## B3 Cr2 [Cmcm, orthorhombic]
PBEsol results
volume: 7.7 Å^3/atom
experiment: volume = 8.10 Å³/atom (diffraction)